Simulation summary

When Co₄RhNiAl₆ (Imm2, no. 44) (uniaxial [001] strain of +0.5%) is calculated with PBEsol, the magnetic moment is 0.06 μB per atom.
We ran r2SCAN+rVV10 on Mg4MnSe4Te (I-4) and found that its computed band gap is 2.59 eV.
We ran PET-MAD-S 1.6 (machine-learned potential) on Sc₇Ge₂Te₂ (Imm2, no. 44) and found that its formation energy is -0.93 eV per atom.
When Mg₅ZnSe₃Te₃ (P3m1, no. 156) (-0.75% isotropic strain within the (11-20) plane) is calculated with HSE06, the computed smallest direct gap is 2.532 eV, the hole mass (harmonic mean over directions) is 0.407 m_e, the energy relative to the unstrained cell is 0.728 meV/atom and the mean in-plane stress, positive in tension is -0.509 GPa.
We ran r2SCAN on HgZn₂Te₃ (Imm2, no. 44) and found that its formation energy is -0.44 eV per atom.
When Nb₂TaAl (P4/mmm, no. 123) is calculated with PBEsol, the formation energy is -0.16 eV per atom.
We ran MS2 on Mn₃Al₃SiGe₂ (Aem2, no. 39) (remark: doubtful: it includes the strain energy of another functional's geometry) and found that its formation energy is -0.28 eV per atom.
When As₂SSe₂ (C2/m, no. 12) is calculated with MN12-SX, the computed band gap is 1.30 eV. In experiments on As2SSe2 (amorphous), the optical gap is 1.62 eV (298 K, glass; edge at 15% transmission, 0.178 cm thick (absorption about 8 cm-1), optical transmission).
When Y3AlN (Pm-3m) is calculated with HSE06, the computed band gap is 0.00 eV.
We ran PBEsol on sodium selenate (Cmcm, no. 63) (uniaxial [010] strain of -0.75%) and found that its computed band gap is 3.35 eV.
When AgCd2InSe4 (Cm) is calculated with PET-OMAD-S (machine-learned potential), the volume is 27.7 Å³ per atom.
We ran PBEsol on CdSnBi₂ (P4/mmm, no. 123) and found that its density of states within about 0.2 eV of the Fermi level is 0.558 states/eV per atom and its mean Fermi velocity is 8.516 10⁵ m/s.
We ran r2SCAN on Hf₂Zr₂S₇Se (P3m1, no. 156) and found that its hole mass (harmonic mean over directions) is 0.329 m_e.
We ran BLYP+D3(BJ) on Cu₃AgAl₄O₈ (R-3m, no. 166) and found that its volume is 10.3 Å³ per atom.
We ran PBEsol on rhombohedral chromium(III) selenide (R-3, no. 148) (-2% isotropic strain within the (0001) plane) and found that its volume is 18.9 Å³ per atom. Measurements on unstrained Cr2Se3 (R-3) find a volume of 19.49 Å³/atom (diffraction).
We ran TM on GeSiO₃ (Pm-3m, no. 221) (keeping the GeTiO₃ lattice) and found that its median energy of the optical transitions is 5.173 eV.
When GaVSe4 (P-1) is calculated with LDA, the density of states within about 0.4 eV of the Fermi level is 0.481 states/eV per atom and the largest spin moment on one atom is 0.001 μB.
When HfScCu₂Si₂ (P2₁/m, no. 11) (+1.2% isotropic strain within the (100) plane) is calculated with PET-OMAD-S (machine-learned potential), the volume is 15.2 Å³ per atom.
When Ta₂W₃ (R-3m, no. 166) is calculated with LAK, the density of states within about 0.2 eV of the Fermi level is 0.586 states/eV per atom.
We ran SevenNet-l3i5 (machine-learned potential) on CoPtAg₂Al₄ (P4mm, no. 99) and found that its formation energy is -0.46 eV per atom.
We ran AM05 on Au₇Ge (Fm-3m, no. 225) (remark: doubtful) and found that its density of states within about 0.2 eV of the Fermi level is 0.321 states/eV per atom.
When TaCrAl6 (P4/mmm) is calculated with PBEsol, the magnetic moment is 0.15 μB per atom.
When Mg₂CdHg₃O₆ (C2/m, no. 12) is calculated with MACE-MPA-0 (machine-learned potential), the formation energy is -1.36 eV per atom.
When P₄SeO₇ (P-1, no. 2) (at 6 GPa) is calculated with rev-vdW-DF2, the longest distance from O to its first shell of neighbours is 1.723 Å and the change in volume is -19.02 %.